Calculated properties

MgCu3 [Cmmm]; PBE; calculated bandgap energy 0.00 eV
In3BiPAs3 [Amm2, No. 38]; PET-MAD-S 1.6 (machine-learned potential); lowest optical phonon frequency at Γ (imaginary shown as negative) 29.25 cm⁻¹
CoNiB [Ima2], -0.8% biaxial strain in the (001) plane; PBEsol; cell parameter a 4.124 Å; unit cell dimension b 4.877 Å; unit-cell parameter c 4.959 Å; theoretical density 8.554 g/cc; mean nearest-neighbor separation 2.084 Å; shortest bond length from Co to its first coordination sphere 2.095 Å
rutile-type MoO2; PBEsol; theoretical density 6.573 g/cc; mean nearest-neighbor separation 1.953 Å; cell parameter a 4.903 Å; unit-cell parameter c 2.690 Å; average distance from the Mo site to its 6 nearest neighbors 2.001 Å [experimental value: a = 4.847, c = 2.814 Å (diffraction); MoO2 (P21/c): density 6470 kg/m³, or 6.47 g/cm³ (298 K)]
Pt3ReS6Se2 [P2/m, No. 10]; LDA (VWN); DOS near EF (about ±0.4 eV) 0.480 states/eV per atom; spin polarization near EF 0.70 %; largest atomic spin magnetic moment 0.449 μB
MoTaSe4, two-dimensional crystal, +3% in-plane uniaxial strain perpendicular to the shortest lattice vector, other dimensions fixed; PET-MAD-S 1.6 (machine-learned potential); E_strain 8.254 meV atom⁻¹; in-plane uniaxial stress (+ tensile, − compressive) 2.612 N/m
HfCrSb2 [P-3m1], on the lattice of TiCrSb2; PBEsol; DOS near EF (about ±0.2 eV) 0.478 states/eV per atom; mean Fermi velocity ⟨vF⟩ 2.934 10⁵ m/s; spin polarization near EF -4.03 %; largest atomic spin magnetic moment 2.170 μB
AuCl [P6_3mc, No. 186]; r2SCAN (remark: without LO-TO splitting); highest-frequency Γ mode without LO–TO splitting 310 cm⁻¹
hexagonal BN; vdW-DF-cx (remark: doubtful: it includes the strain energy of another functional's geometry); E_form -1.34 eV atom⁻¹ [experimental value: formation enthalpy -252.3 kJ/mol (hexagonal (α, graphite-like))]
GaTlSeTe [P4mm, No. 99], external pressure of 2 GPa; PBEsol (remark: doubtful); volume change -5.316 %
TiSc2SiO7 [Cm, No. 8], (001) in-plane biaxial strain of -2.4%; PBE; E_strain 10.95 meV atom⁻¹; average of the two in-plane principal stresses (tension taken as positive) -5.709 GPa
Cu2InGaO4 [P-3m1]; PBE0; calculated bandgap energy 1.97 eV
ordered Si0.5Sn0.5 [R3m, No. 160], (0001) in-plane biaxial strain of -1.5%, no out-of-plane cell relaxation; PBEsol; mean nearest-neighbor separation 2.501 Å; shortest bond length from Sn to its first coordination sphere 2.557 Å; largest Sn–ligand distance in the first coordination shell 2.785 Å
VGeSi [P4mm, No. 99]; MACE-MPA-0 (machine-learned potential); bulk elastic modulus 145 GPa
ordered AlTe0.5Se0.5 [R3m, No. 160]; LDA; V/N 26.9 Å³/atom
Ga7N2P5 [R3m, No. 160]; PBEsol; E_form -0.28 eV atom⁻¹